First-principles data

Formula  Space group  Case  Method  Remark  Result  experimental value
triclinic Co2B2O3Se3  P-1  -  r2SCAN+rVV10  the magnetic order is undecided  magnetic moment 0.02 μB per atom  -
cubic Ba3Nb2Re2O12  Pn-3m  -  HSE06 hybrid DFT  -  formation energy -2.50 eV per atom  -
cubic Ti3Sn  Pm-3n  -  r2SCAN meta-GGA  -  bulk modulus 116 GPa  -
FeVO3  P21/c  start: HSE06  spin-polarised G0W0@HSE06 (with r2SCAN+U's spin-orbit coupling added)  -  band gap by G0W0 from HSE06 with spin-orbit coupling 1.67 eV; splitting of the conduction edge between the spins by G0W0 from HSE06 with spin-orbit coupling 1.78 eV; margin from the conduction edge up to the lowest empty d level by G0W0 from HSE06 with spin-orbit coupling 0.00 eV  -
orthorhombic Sr2ZrSe4  Pbca  -  r2SCAN meta-GGA  -  volume 29.9 Å³ per atom  -
monoclinic Al2Hf3N5  C2/m  -  r2SCAN meta-GGA  -  volume 10.4 Å³ per atom  -
tetragonal Be8SiC5  P-4m2  -  diffusion Monte Carlo on cohesion (with LDA's fixed nodes, against r2SCAN)  -  correction by diffusion Monte Carlo to the cohesive energy -0.25 eV per atom  -
tetragonal TaFe2Rh  P4mm  -  r2SCAN meta-GGA  -  density 11.98 g/cm³; energy above competing phases 35 meV/atom; cohesive energy 5.92 eV/atom; states at Fermi level 0.66 per eV per atom  -
Fe2MoO6  Cm  -  r2SCAN+U  -  magnetic moment 0.00 μB per atom  -
LiLuZnWO6  P21  -  r2SCANh  -  calculated least direct gap 4.67 eV; calculated band gap with spin-orbit coupling 4.43 eV; density 7.96 g/cm³; energy above competing phases 25 meV/atom  -
monoclinic VSb3S6  P2_1/m  -  r2SCAN+rVV10  -  volume 24.0 Å³ per atom  -
orthorhombic RhZrSbSe5  Pnma  -  r2SCAN+rVV10  -  magnetic moment 0.00 μB per atom  -
Al2TeS5  P1  -  r2SCAN+rVV10  -  density 2.95 g/cm³; energy above competing phases 59 meV/atom; cohesive energy 3.90 eV/atom  -
rhombohedral TaCo3  R-3m  -  r2SCAN meta-GGA  -  density 12.54 g/cm³; energy above competing phases 21 meV/atom; cohesive energy 5.62 eV/atom; states at Fermi level 0.75 per eV per atom  TaCo3 (α, Cu3Au type, Pm-3m): density 12.25 g/cm³ (X-ray density, metastable phase, X-ray diffraction)
tetragonal AlPO4  I4/m  -  r2SCAN+rVV10  -  magnetic moment 0.00 μB per atom  -
tetragonal Ti2Fe2Ir2GaGe  P-4m2  -  r2SCAN meta-GGA  -  volume 13.5 Å³ per atom  -
triclinic Cu2FeAlO5  P-1  -  r2SCAN+U  -  formation energy -1.71 eV per atom  -
monoclinic VWSi2  P2/m  -  r2SCAN meta-GGA  -  volume 13.7 Å³ per atom  -
monoclinic CaMnTiN3  C2/c  -  r2SCAN meta-GGA  -  volume 11.6 Å³ per atom  -
tetragonal BaSe3  P-42_1m  -  r2SCAN meta-GGA  -  bulk modulus 33 GPa  -
triclinic IrP2O5  P-1  -  r2SCAN+rVV10  -  calculated least direct gap 1.63 eV  -
NaReSiO6  P-1  -  r2SCAN meta-GGA  -  formation energy -2.29 eV per atom  -
tetragonal HeRb2K2ZrPo4  I4_1/acd  no spin  r2SCAN meta-GGA  -  volume 43.0 Å³ per atom  -
monoclinic HfNbNi2  Pm  -  r2SCAN meta-GGA  -  states at Fermi level 0.79 per eV per atom  -
rhombohedral Ag3VO4  R-3  -  r2SCAN meta-GGA  -  volume 13.9 Å³ per atom  Ag3VO4 (C2/c): volume 14.55 Å³/atom (153 K, diffraction)
cubic K4Ag18Te11  Fm-3m  -  r2SCAN+rVV10  -  shear modulus 17 GPa; Young's modulus 44 GPa  -
orthorhombic YMgFe2  Pmma  -  r2SCAN meta-GGA  the magnetic order is undecided  magnetic moment 1.24 μB per atom  -
tetragonal Hf3Pt4Sb4  I-42m  -  r2SCAN meta-GGA  -  density 11.89 g/cm³; energy above competing phases -127 meV/atom; cohesive energy 5.70 eV/atom  -
monoclinic Ba2NiRuTe6  P2_1/m  -  r2SCAN meta-GGA  -  formation energy -0.82 eV per atom  -
triclinic CoMnF6  P-1  -  r2SCAN+U  -  largest atomic moment 3.26 μB; magnetisation 0.00 T; lead of parallel spins over the best other order -15 meV per magnetic atom  -
tetragonal ZrOS  P4/nmm  compare: structure  DFT (PBEsol)  -  volume in PBEsol 13.42 Å³ per atom; formation energy in PBEsol -2.617 eV per atom  ZrOS (P213): volume 15.40 Å³/atom (diffraction)
monoclinic Ca3ZrO5  C2/m  -  r2SCAN+rVV10  -  volume 14.8 Å³ per atom  -